BiFePbBaO<sub>6</sub> (F-43m), AFM, alternating (001) planes by DFT-LDA → max. atomic spin moment m<sub>s</sub> 2.770 Bohr magnetons
ReWS<sub>2</sub>Se<sub>2</sub> (P-6m2), -0.8% isotropic strain within the (11-20) plane by PBE+D3(BJ) → N(E) within ~0.2 eV of E<sub>F</sub> 0.366 states/eV per atom, strain-induced change in total energy 1.317 meV per atom, mean biaxial stress (tension positive) -1.277 GPa
Al<sub>4</sub>Se<sub>3</sub>S (P3m1), keeping the Ga<sub>4</sub>Se<sub>3</sub>S lattice by SevenNet-0+D3(BJ) (machine-learned potential) → min. optical phonon freq. at Γ (imag. as negative) 21.42 cm^-1
Al<sub>2</sub>NCl (P3m1), keeping the Ga<sub>2</sub>NCl lattice by optB88-vdW (remark: doubtful) → N(E) within ~0.4 eV of E<sub>F</sub> 0.103 states/eV per atom
calcium-ferrite-type Co<sub>2</sub>CaO<sub>4</sub>, uniaxial strain ε = -0.5% along [100] by revTPSS → computed electronic band gap 0.79 eV
HfSiO<sub>4</sub> (hafnium orthosilicate) (F-43m) by r2SCAN meta-GGA (remark: doubtful) → hole eff. mass (directional harmonic avg.) 1.957 m_0
K<sub>2</sub>S<sub>2</sub>O<sub>4</sub>ClF (Pm), uniaxial strain ε = -1% along [100] by DFT (PBEsol) → strain-induced change in total energy 0.331 meV per atom, uniaxial normal stress (compression negative) -0.349 GPa
B2AsSb (P-4m2), +1% biaxial strain in the (001) plane by DFT (PBE) → cell volume per atom 16.3 Å³ per atom
GaInBN<sub>3</sub> (I4mm) by SevenNet-0 (machine-learned potential) → cell volume per atom 10.4 Å³ per atom
InSc<sub>2</sub>N<sub>3</sub> (P-3m1) by MS2 → computed min. direct gap 2.453 eV
Hf<sub>2</sub>BiKO<sub>6</sub> (P4/mmm) by DFT (PBE) (remark: doubtful) → hole eff. mass (directional harmonic avg.) 1.741 m_0
ScLuSi<sub>2</sub>O<sub>7</sub> (C2), applied [010]–[001] shear of +3.6% by DFT (PBEsol) → strain-induced change in total energy 3.524 meV per atom, shear stress component 2.625 GPa, hole eff. mass (directional harmonic avg.) 2.485 m_0
Al<sub>5</sub>Ni<sub>2</sub>Rh<sub>5</sub>Ti<sub>2</sub> (P4mm) by SevenNet-l3i5 (machine-learned potential) → min. optical phonon freq. at Γ (imag. as negative) 43.92 cm^-1
As<sub>2</sub>O<sub>5</sub> (diarsenic pentoxide) (Fdd2), +2.4% isotropic strain within the (100) plane by DFT (PBEsol) (remark: doubtful) → hole eff. mass (directional harmonic avg.) 6.668 m_0
ScGa2AlN4 (Cmmm), on the lattice of ScIn2AlN4 by PET-OMAD-S (machine-learned potential) (remark: without LO-TO splitting) → highest optical phonon frequency at Γ 543 cm^-1
GaSc<sub>2</sub>InN<sub>4</sub> (I-4m2), applied [100]–[001] shear of +1.5% by DFT (PBE) → average nearest-neighbour interatomic distance 2.171 Å, minimum first-shell distance around In 2.265 Å, longest In–neighbour distance in the first coordination sphere 2.306 Å
Nb<sub>2</sub>S<sub>3</sub>Se (P-3m1), P-3m1 ordering, 5% unlike pairs by PBE+D3(BJ) → formation energy -1.08 eV per atom
In<sub>3</sub>AlP<sub>4</sub> (P-43m), uniaxial strain ε = -1% along [110] by GW (G₀W₀@PBEsol) → computed min. direct gap 1.786 eV [lab value: In3AlP4 (alloy, P63mc): band gap 2.05 eV (nanostructure, 300 K, cathodoluminescence)]
ZrHf<sub>4</sub>CN<sub>4</sub> (R3m), +2% isotropic strain within the (0001) plane by PET-MAD-S 1.6 (machine-learned potential) → cell volume per atom 12.2 Å³ per atom
AgCuCl<sub>2</sub> (P-4m2) by SevenNet-0+D3(BJ) (machine-learned potential) → min. optical phonon freq. at Γ (imag. as negative) 28.52 cm^-1
RuLiN (P6<sub>3</sub>mc) by DFT (PBE) → elastic constant C<sub>33</sub> 84.68 GPa, elastic constant C<sub>44</sub> 19.49 GPa, ν<sub>VRH</sub> 0.356, polycrystalline longitudinal sound velocity 5.199 km/s, transverse acoustic velocity v<sub>T</sub> in polycrystalline form 2.455 km/s, θ<sub>D</sub>^el 352.1 K
Ga2Al3P3As2 (Cm) by GFN1-xTB (tight binding) → min. optical phonon freq. at Γ (imag. as negative) 61.81 cm^-1
SnReSe4 (P-3m1) by rev-vdW-DF2 → N(E) within ~0.2 eV of E<sub>F</sub> 0.466 states/eV per atom, spin polarization near the Fermi level 51.88 %, max. atomic spin moment m<sub>s</sub> 0.869 Bohr magnetons
TaW (Cmmm) by DFT (PBE) (remark: without LO-TO splitting) → highest optical phonon frequency at Γ 192 cm^-1
rocksalt tin(II) sulfide (Fm-3m) by DFT-LDA → K<sub>0</sub> 65 GPa [lab value: SnS (gamma): bulk modulus 86 GPa]
Fe<sub>11</sub>ReHo (Imm2) by DFT (PBE) → a-axis lattice constant 4.673 Å, unit-cell edge length b 8.396 Å, lattice parameter c 8.502 Å
Sn<sub>3</sub>V<sub>2</sub>S<sub>8</sub>Se<sub>2</sub> (P3m1) by DFT (PBEsol) → net magnetic moment μ 0.14 μB/atom
Zr<sub>3</sub>CN (R-3) by DFT (PBEsol) → cell volume per atom 14.6 Å³ per atom
Ru<sub>3</sub>LaSi<sub>2</sub> (P6/mmm) by DFT (PBE) → formation energy -0.63 eV per atom
TaTi (I4<sub>1</sub>/amd) by DFT-LDA → N(E) within ~0.2 eV of E<sub>F</sub> 1.723 states/eV per atom
Ga<sub>4</sub>N<sub>3</sub>As (Cm) by DFT-LDA → formation energy -0.39 eV per atom
PbCsIF<sub>2</sub> (P4/mmm) by r2SCAN meta-GGA → effective mass of electrons 0.24 m_0